First-principles data

WC predicts that the ReB2-type ruthenium diboride (10$\bar{1}$0) surface [P6$_3$/mmc, No. 194] (7.5 Å film) has a theoretical electronic band gap of 0.00 eV. Experimentally, bulk RuB2 (Pmmn) has a band gap of 0 eV (a metal, no gap).

HSE06 gives the (100) surface of Sr2ZnWO6 [I4/m] (8.3 Å film) a theoretical electronic band gap of 3.85 eV.

SOGGA11 predicts that ZnLiRbS$_2$ [F222, No. 22] has a theoretical electronic band gap of 3.01 eV.

PBEsol+SOC gives a thin film exposing the (100) face of PdLa$_3$ (about 7 Å thick) a theoretical electronic band gap of 0.00 eV.

HISS predicts that Zn$_3$SSe$_2$ [Cc, No. 9] has a theoretical electronic band gap of 3.05 eV.

rSCAN gives CdCs$_2$GeSO$_3$ [P1, No. 1] a theoretical electronic band gap of 2.69 eV.

HSE06 predicts that TlNO2 [P3121] has a theoretical electronic band gap of 3.23 eV.

HSE06 gives Hg$_6$BeMgS$_8$ [F$\bar{4}$3m, No. 216] a theoretical electronic band gap of 1.40 eV.

vdW-DF gives V3Rh2 [Fmmm] a theoretical electronic band gap of 0.00 eV.

PBEsol predicts that ordered Cs$_2$BaCl$_2$I$_{0.5}$Br$_{1.5}$ [Amm2, No. 38] has a theoretical electronic band gap of 4.00 eV.

rVV10 gives a nanosheet of At$_2$Br [C2, No. 5] (4 layers) a theoretical electronic band gap of 0.69 eV.

HSE06 predicts that the Ni$_7$Zr$_2$ (001) surface [C2/m, No. 12] (6.0 Å film) has a theoretical electronic band gap of 0.00 eV.

WC gives the (11-20) surface of AlB2-type TaB2 [P6/mmm] (9.3 Å film) a theoretical electronic band gap of 0.00 eV. As measured, bulk TaB2 (P6/mmm) has a band gap of 0 eV (metallic, no gap).

HSE03 predicts that a (010) film of Sc3Sb2Te (about 12 Å thick ({110} on the underlying cubic axes), with Nb for the outermost Sb) has a theoretical electronic band gap of 0.00 eV.

HSE06 predicts that RuCo$_3$Sc$_4$C$_8$ [I$\bar{4}$2m, No. 121] has a theoretical electronic band gap of 0.00 eV.

TPSS predicts that W$_8$Nb [I4/mmm, No. 139] has a theoretical electronic band gap of 0.00 eV.

HSE06 predicts that MoW$_2$Nb [Immm, No. 71] has a theoretical electronic band gap of 0.00 eV.

HSE06 predicts that WV$_2$TiN$_2$ [Imm2, No. 44] has a theoretical electronic band gap of 0.00 eV.

HSE06 predicts that NiFe$_4$Hf [F$\bar{4}$3m, No. 216] has a theoretical electronic band gap of 0.00 eV.

rMS-RPBEl predicts that the RhLaPF (100) surface [P4/nmm, No. 129] (7.8 Å film) has a theoretical electronic band gap of 0.00 eV.

HSE06 predicts that Bi$_2$CsF$_7$ [Cmmm, No. 65] has a theoretical electronic band gap of 4.88 eV.

r2SCAN predicts that the Sn$_2$Au$_3$Mg$_8$ (010) surface [Cmmm, No. 65] (13.7 Å film) has a theoretical electronic band gap of 0.00 eV.

HSE06 predicts that the Sn$_6$Cu$_3$Co (001) surface [P2$_1$/c, No. 14] (18.2 Å film) has a theoretical electronic band gap of 0.00 eV.

WC predicts that the (100) surface of PtSiS [Pca21] (8.6 Å film) (remark: doubtful) has a theoretical electronic band gap of 0.15 eV.